Compound & Space group & Case & Method & Remark & Result & expt. \\
\hline
MgTe & - & (10-10) film, about 12 Å thick, with S for the outermost Te & PBE+D3+SOC & - & IP 5.43 eV & - \\
SnCSi & P3m1 & antimony atom occupying a tin lattice site (4-fold site), substituted fraction x = 1/8 & GGA-PBEsol & - & a 3.653 Å; length of lattice vector c 8.932 Å; mean dopant-site bond length (CN = 4) 2.184 Å; relative variation of the volume per atom 0.128 % & - \\
zinc-blende CuCl & - & - & HSEsol & - & calculated widest band gap in the vicinity of the Fermi level 2.215 eV; calculated energy separation between the highest filled and lowest empty states 2.215 eV & band gap 3.35 eV (bulk) \\
MgMnZn$_2$Cl$_8$ & - & isolated sheet & DFT-LDA & - & calculated E$_{gap}$ 1.62 eV & - \\
AlTaO$_4$ & C2/m & (001) slab, film 18.6 angstroms in thickness & r²SCAN & doubtful: it includes the strain energy of another functional's geometry & surface energy 0.99 J m-2 & - \\
Cs2NbSbO6 & Fm-3m & - & r²SCAN & - & E$_{form}$ -2.01 eV per atom & - \\
Ta$_2$NbC$_2$Si & I4mm & - & GGA-PBE & - & DOS within ~0.4 eV of E$_F$ 0.331 states/eV per atom & - \\
SrLa & P-6m2 & (11-20) surface, 15.4 Å film & SevenNet-0 (machine-learned potential) & - & surface energy 0.13 J m-2 & - \\
BaMoS4 & I41/a & - & r²SCAN & - & volume per atom 28.6 Å3/atom & - \\
In$_2$Ga$_2$As$_3$Sb & R3m & (11$\bar{2}$0) slab, film 10.6 angstroms in thickness & GGA-PBEsol & - & surface energy 0.54 J m-2 & - \\
B2 CoTi & Pm$\bar{3}$m & (110) slab, film 6.3 angstroms in thickness & GGA-PBE & - & total magnetic moment per atom 0.03 μ_B/atom & - \\
CuPt-ordered In$_2$AsSb & R3m & (11$\bar{2}$0) slab, film 11.1 angstroms in thickness & r²SCAN & - & calculated lowest direct bandgap 0.758 eV & InAs0.50Sb0.50 (alloy, zinc blende, F-43m): band gap 0.11 eV (film, 5 K, magneto-infrared transmission) \\
Sn3Ge2S7Se3 & - & sheet & GGA-PBE & doubtful: it includes the strain energy of another functional's geometry & mixing enthalpy ΔH$_{mix}$ with respect to Sn$_5$S$_7$Se$_3$ and Ge$_5$S$_7$Se$_3$ in the same 2D structure 20.40 meV/atom & - \\
GeSiO4 & Cmmm & (010) surface, 9.3 Å film & HSEsol & - & electron affinity χ 5.38 eV & - \\
Co$_3$NiB$_2$ & Cmmm & - & r²SCAN & - & DOS within ~0.4 eV of E$_F$ 0.670 states/eV per atom; spin polarization P close to the Fermi level -53.61 %; largest atomic spin magnetic moment 1.516 μ_B & - \\
InTe & C2/m & (010) slab, film 8.9 angstroms in thickness & GGA-PBEsol & - & calculated E$_{gap}$ 0.52 eV & bulk InTe (I4/mcm): band gap 0.22 eV (polycrystal, optical absorption) \\